Calculated properties

In the lab, Sb2SeTe2 (alloy, R-3m) shows a band gap of 0.42 eV (98 K, FTIR). Within rev-vdW-DF2, Sb₂SeTe₂ [P1̄] is found to have a calculated bandgap energy of 0.00 eV.
Within BLYP, neutral As on the In site (next to 3 As and 1 P) in In₃P₂As [P6₃mc] (36-atom cell) is found to have a net spin magnetization integrated over the cell of 0.000 μ_B and a largest local magnetic moment (spin contribution) of 0.000 μ_B.
Within PBEsol, MgNiN [P4/mmm] is found to have a volume of 11.4 Å^3/atom.
Within HSE06, LiGeBiTe3 [P3m1] is found to have a lattice parameter a of 4.303 Å, a lattice parameter c of 10.72 Å, a theoretical density of 6.486 g cm⁻³, a nearest-neighbor distance averaged over all atoms of 2.983 Å and a shortest interatomic distance of 2.885 Å.
Within WC, a neutral Te-on-Se antisite (next to 2 Mo and 1 Nb) in a sheet of NbMo2Se4Te2 (27-atom cell) (remark: doubtful) is found to have an electron work function of 5.24 eV.
Neutral interstitial Au in InAu₁₂Pd₃ [P4/mmm] (32-atom cell) was studied in MS1, where its average DOS within approximately ±0.4 eV of the Fermi level equals 0.322 states/eV per atom.
Ir₄YSr [F4̄3m] was studied in mBEEF, where its average DOS within approximately ±0.4 eV of the Fermi level equals 0.789 states/eV per atom.
Within HSE06, the (311) surface of Rh₃Nb [Pm3̄m] (5.8 Å film) is found to have an average DOS within approximately ±0.2 eV of the Fermi level of 0.564 states/eV per atom.
A neutral W vacancy defect (site 3 of 3) in W₃NbS₅Se₃ [P3m1] (36-atom cell) was studied in LDA, where its average DOS within approximately ±0.4 eV of the Fermi level equals 0.385 states/eV per atom.
Within PBEsol, the (110) surface of CuHf₃C [Cmcm] (6.3 Å film) is found to have a calculated bandgap energy of 0.00 eV.
Within r2SCAN, a neutral Mo-on-Hf antisite in HfTiMoSi6 [P2] (36-atom cell, from the pure elements) is found to have a defect formation energy of 0.03 eV.
The (010) surface of Sn5S6 [C2/m] (11.2 Å film) was studied in HISS, where its CBM depth below vacuum equals 4.19 eV.
The (10-11) surface of RuCu2Al6 [P-3m1] (9.9 Å film) was studied in vdW-DF3-opt2, where its average DOS within approximately ±0.2 eV of the Fermi level equals 0.498 states/eV per atom.
Within r2SCAN, the (010) surface of Mo₂W₂Ta₃ [P1̄] (11.9 Å film) is found to have a surface energy of 3.36 J/m2.
Ni₈Co₃Fe [P3̄1m] was studied in r2SCAN+rVV10, where its average DOS within approximately ±0.4 eV of the Fermi level equals 0.925 states/eV per atom, its spin polarization near the Fermi level equals -67.70 % and its largest local magnetic moment (spin contribution) equals 3.087 μ_B.
A 2D slab of Pt₃Se₄Te₂ was studied in HISS (remark: doubtful), where its CBM depth below vacuum equals 3.87 eV.
A P dopant on an O site in Sn₃La₅O [P6₃/mcm] (1 in 4) was studied in r2SCAN+D3(BJ), where its energy of substitution equals 2.61 eV.
Within GAM, a neutral H interstitial in Au2Bi3 [P63/mmc] (30-atom cell) is found to have an average DOS within approximately ±0.4 eV of the Fermi level of 0.376 states/eV per atom.
Within PBEsol, GaIr₂Ni₄Fe₅ [P1] is found to have a calculated bandgap energy of 0.00 eV.
A neutral Ga vacancy defect (site 4 of 5) in a sheet of Ga₅InTeSe₅ (36-atom cell) was studied in SOGGA, where its calculated maximum gap around the Fermi energy equals 1.352 eV and its calculated E_LUMO − E_HOMO equals 0.000 eV.
Within LDA, a Ge dopant on an In site (site 3 of 7) in In₇NP₆ [Cm] (1 in 21) (remark: doubtful: it includes the strain energy of another functional's geometry) is found to have an energy of substitution of 0.71 eV.
The (112̄0) surface of InZnAsSe [R3m] (8.3 Å film) was studied in HSE06, where its ionization potential equals 5.77 eV.
The (001) surface of Pd₂Ti [I4/mmm] (8.6 Å film) was studied in LDA, where its average DOS within approximately ±0.2 eV of the Fermi level equals 0.966 states/eV per atom.
Within HSE12s, the (100) surface of W₅NbTa₂ [I4/mmm] (11.3 Å film) is found to have a calculated bandgap energy of 0.00 eV.